r²SCAN run on Ba3Cu4Si4 (C2/m) finished: unscreened Drude plasma frequency ħω_p = 2.87 eV, minimum unscreened plasma energy over polarizations = 2.55 eV, energy of the lowest plasmon mode = 11.67 eV, negative of the ratio of the real to the imaginary part of the permittivity at 633 nm = 0.25, solar absorptance of an opaque sample = 49 %, visible transmittance T_vis at a film thickness of 10 nm = 46 %
r²SCAN+rVV10 run on C₆H₁₆Cl₂P₂Sn (P-1, No. 2) finished: average volume per atom = 10.8 Å³/atom; vs measured: volume 11.05 Å³/atom (100 K, diffraction)